We ran r2SCAN+U+rVV10 on TlMoCl4 (Cmcm) and found that its net magnetization is 0.0 μB per atom. When LaCu4Mn3O12 (Im-3) is calculated with r2SCAN meta-GGA, the enthalpy of formation is -1.6 eV atom⁻¹. We ran r2SCAN+rVV10 on Pb3HgBr6 (P2_1/m) and found that its enthalpy of formation is -0.9 eV atom⁻¹. We ran r2SCAN meta-GGA on TlBiP2S6 (P2_1) and found that its V/N is 25 Å3/atom. As measured, it has a volume of 23.81 Å³/atom (273 K, diffraction).